Ba₂MgSO₆ (space group Fm3̄m, #225) by GGA-PBEsol (remark: without LO-TO splitting) => highest Γ-point phonon frequency 679 cm⁻¹
Sr₂GaP₂O₈F₂ (space group P2₁/c, #14), +0.75% biaxial strain in the (001) plane by r²SCAN => volume 12.9 Å^3/atom
Pb₆SSe₄Te (space group P3m1, #156), -2.4% biaxial strain in the (0001) plane by SevenNet-0 (machine-learned potential) => ΔE vs. the undeformed cell 5.454 meV/atom, average in-plane normal stress (+ tensile, − compressive) -1.218 GPa
MgV₅O₁₂ (space group C2, #5), -2% uniaxial strain along [100] by HSE => net spin moment 0.17 Bohr magnetons per atom
Rb₂ZnSnTe₄ (space group I4̄2m, #121), -0.5% uniaxial strain along [001] by HSE => theoretical energy gap 1.59 eV
B-tantalum pentoxide, +1.5% uniaxial strain along [100] by HSE => theoretical energy gap 4.53 eV; vs experiment: unstrained Ta2O5 (phase not stated): band gap = 4.0 eV
MnFe₅Pt₂ (space group I4/mmm, #139) by PBEsol+DMFT => long-time d-shell moment in the paramagnet (maximum over sites) 3.132 Bohr magnetons, highest instantaneous on-site magnetic moment of the d electrons 3.412 Bohr magnetons
LaNiAs (space group P63/mmc) by r²SCAN => formation energy -1.20 eV per atom
URe₂ (space group Cmcm, #63), +1% biaxial strain in the (001) plane by HSE12s => mean density of states in a window of roughly ±0.4 eV centred on E_F 0.825 states/eV per atom
B1 lithium bromide by LDA (remark: without LO-TO splitting) => highest Γ-point phonon frequency 198 cm⁻¹; vs experiment: LiBr (Fm-3m): highest zone-centre phonon = 170 cm⁻¹ (film, far-infrared transmission)
thiourea (space group P2₁2₁2, #18) by HSE12s+SOC (remark: doubtful) => hole eff. mass (directional harmonic avg.) 1.804 m_0
ordered Cs₀.₂₅Rb₀.₇₅GdO₂ (space group R3̄m, #166) by GGA-PBEsol => formation energy -2.70 eV per atom
Ta₄SnC₂Se (space group P6̄m2, #187) by GGA-PBEsol => volume 14.9 Å^3/atom
copper indium sulfide (space group Aem2, #39) by MACE-MPA-0 (machine-learned potential) => formation energy -0.46 eV per atom; vs experiment: CuInS2 (I-42d): formation enthalpy = -222 kJ/mol (give or take 0.034, from 902 to 1,110 K, by Knudsen-cell mass spectrometry)
ordered Ba₀.₂₅Sr₀.₇₅PtTe (space group C2/m, #12), -0.5% uniaxial strain along [010] by HISS => volume 26.9 Å^3/atom
Au2Se (space group Pn-3m) by GGA-PBEsol => elastic constant C44 1.96 GPa, Poisson's ratio (Hill) 0.486, v_L (polycrystal) 2.697 km s⁻¹, transverse wave speed c_T in a polycrystalline solid 0.446 km s⁻¹, Debye temperature from elastic constants 50.18 K